Q: What does PBEsol give for Al2Pd [Fm-3m]?
A: The volume is 17.0 Å³/atom.

Q: What does PBEsol give for CdZn2Rh6Ba3 [C2/m] (remark: doubtful: it relaxed to a cell whose proportions differ from the given one's by over 8%)?
A: The volume is 23.6 Å³/atom.

Task: estimate the r2SCAN result for InScFr2I6 [Fm-3m].
Answer: volume 47.6 Å³/atom

Q: What does r2SCAN give for ordered Si0.5Ge0.5 [Iba2]?
A: The volume is 19.6 Å³/atom.

Q: What does r2SCAN give for Mn2BiS [R-3m]?
A: The volume is 20.8 Å³/atom.

Q: What does PBEsol+D3 give for SnZnLi2Se2Te2 [C2]?
A: The volume is 26.4 Å³/atom.

Q: What does PBEsol give for trigonal BaSi2 [P-3m1] (at 1 GPa)?
A: The volume is 24.0 Å³/atom.
As measured, BaSi2 (P-3m1) at ambient pressure has a volume of 25.20 Å³/atom (diffraction).

Q: What does r2SCAN give for In2Ni3Te2 [R-3m]?
A: The volume is 19.2 Å³/atom.

Task: estimate the r2SCAN result for B4N2AsP [Pm].
Answer: volume 9.1 Å³/atom

Task: estimate the PET-OMAD-S (machine-learned potential) result for Sn7Sb [I-42m].
Answer: volume 27.0 Å³/atom

Q: What does LDA give for CaAgP [P63/mmc]?
A: The volume is 19.4 Å³/atom.
When CaAgP (P-62m) is measured, the volume is 19.93 Å³/atom (diffraction).

Q: What does HSE06 give for B7P2As3Sb2 [R3m] (+3.6% biaxial strain parallel to (11-20))?
A: The volume is 15.1 Å³/atom.

Q: What does r2SCAN give for Pt3Ir [P4/mmm]?
A: The volume is 15.1 Å³/atom.

Task: estimate the optB86b-vdW result for InRuZr2 [P4/mmm].
Answer: volume 19.7 Å³/atom

Task: estimate the HSE12 result for HgRb2GeSe4 [I-42m].
Answer: volume 30.5 Å³/atom

Q: What does vdW-DF-cx give for B2 RuAl [Pm-3m] (-4.5% uniaxial strain along [111])?
A: The volume is 13.0 Å³/atom.
Experiment gives unstrained RuAl (Pm-3m) a volume of 13.39 Å³/atom (diffraction).

Task: estimate the HSE06 result for GaZn2AgBa [Imm2] (under an applied pressure of 2 GPa).
Answer: volume 22.4 Å³/atom

Task: estimate the r2SCAN result for NbNi2Si3 [P-4m2].
Answer: volume 14.2 Å³/atom

Q: What does LDA give for ZrAgGa2 [P4/mmm] (+3% biaxial strain in the (001) plane)?
A: The volume is 17.1 Å³/atom.

Task: estimate the r2SCAN result for CdTiMg2 [P4/mmm] (remark: not the ground state).
Answer: volume 20.1 Å³/atom

Q: What does LAK give for ordered SrCaMg0.5Cd0.5AsSb [Cm]?
A: The volume is 30.5 Å³/atom.

Q: What does Stillinger-Weber (force field) give for HgZnSe2 [R3m]?
A: The volume is 25.3 Å³/atom.

Task: estimate the MS-PBEl result for Pt4P3N5 [R3].
Answer: volume 11.6 Å³/atom

Q: What does SOGGA11 give for V3B4 [Immm] (+1% [100] uniaxial strain)?
A: The volume is 9.0 Å³/atom.
Experiment gives unstrained V3B4 (Immm) a volume of 8.52 Å³/atom (diffraction).